Simulation summary

We ran PBE+D3 on SrSbP (P4/nmm, no. 129) (under biaxial strain of +2.4% in the (001) plane, other dimensions fixed) and found that its theoretical band gap is 0.00 eV.
When α-PbF2 is calculated with PBE, the theoretical band gap is 4.33 eV. As measured, PbF2 (Fm-3m) has a band gap of 5.84 eV (298 K, reflectance).
We ran HSE06@PBE on AgAu3S2 (C2/m) (on the lattice of KAu3S2) and found that its theoretical band gap is 0.92 eV.
We ran rSCAN on Hf2ZrO6 (P-3m1, no. 164) and found that its theoretical band gap is 4.07 eV.
We ran PBE0@PBE on CaCd2ZnO4 (Amm2) and found that its theoretical band gap is 2.64 eV.
We ran PBEsol on Hf3Zr2N5 (C2/m, no. 12) (under biaxial strain of +4.5% in the (001) plane, other dimensions fixed) and found that its theoretical band gap is 0.00 eV.
We ran WC on VZn3 (Pm-3m) and found that its theoretical band gap is 0.00 eV.
We ran mBJ on MgCd2Te3 (P3m1, no. 156) and found that its theoretical band gap is 2.13 eV.
When ZrW3Si4 (Pmm2, no. 25) is calculated with r²SCAN, the theoretical band gap is 0.00 eV.
When SnGeTe2 (R-3m) (+0.8% biaxial strain in the (0001) plane) is calculated with r²SCAN, the theoretical band gap is 0.28 eV.
When Sn3GeSi2N8 (Pm) is calculated with HSE06@PBE, the theoretical band gap is 2.29 eV.
When Fe4CoPt2Ni (Cm, no. 8) ((001)-plane biaxial strain: -0.75%) is calculated with PBEsol, the theoretical band gap is 0.00 eV.
When TiPtTe4 (P2/m, no. 10) (4 GPa) is calculated with LDA, the theoretical band gap is 0.00 eV.
When PtAl2 (P4/mmm, no. 123) is calculated with PW91, the theoretical band gap is 0.00 eV. When PtAl2 (Fm-3m) is measured, the band gap is 0 eV (a metal, no gap).
When HfZrS2Se2 (Pm, no. 6) (uniaxially strained by +2.4% along [010]) is calculated with HSE06@PBE, the theoretical band gap is 1.29 eV.
When InGa2As2Sb (Imm2, no. 44) ((001)-plane biaxial strain: -1%) is calculated with r²SCAN, the theoretical band gap is 0.00 eV.
We ran SCAN on TaNb2VN4 (R3m) (at 1.5 GPa) and found that its theoretical band gap is 0.00 eV.
When MgCu4Sn (F-43m) (+0.75% uniaxial strain along [110]) is calculated with BLYP, the theoretical band gap is 0.00 eV.
We ran LDA on FeZnO2 (P4mm, no. 99) (remark: doubtful) and found that its theoretical band gap is 0.00 eV.
We ran HSE06 on TiS3 (P21/m, no. 11) and found that its theoretical band gap is 1.11 eV. Experimentally, it has an optical gap of 1.07 eV (at an unstated temperature, from the photocurrent's spectrum, on interconnected ribbons).
When NiAs-type TiTe (P63/mmc) is calculated with WC, the theoretical band gap is 0.00 eV.
When a 2D sheet of WS2 (under an in-plane biaxial strain of +1.6%) is calculated with HSE06@PBE, the theoretical band gap is 1.92 eV.
When In2Ga3AlSb6 (P3m1, no. 156) ((0001)-plane biaxial strain: +1%) is calculated with r²SCAN, the theoretical band gap is 0.00 eV.
When wurtzite CdSe (shear strain of +1.5% between the [11-20] and [1-100] directions) is calculated with HSEsol, the theoretical band gap is 1.58 eV. Measurements on unstrained CdSe (hexagonal, P63mc) find a band gap of 1.7 eV.